* antimonselite (Sb2Se3), under uniaxial strain of +2% in the [001] direction: HSE06+D3 (remark: without LO-TO splitting) highest zone-center phonon 242 cm-1 [observed: Sb2Se3 (Pnma): highest zone-centre phonon 213 cm⁻¹ (at 300 K, by Raman spectroscopy, on a single crystal)]
* RbNaCaH4 (I4mm): PET-MAD-S 1.6 (machine-learned potential) (remark: without LO-TO splitting) highest zone-center phonon 1304 cm-1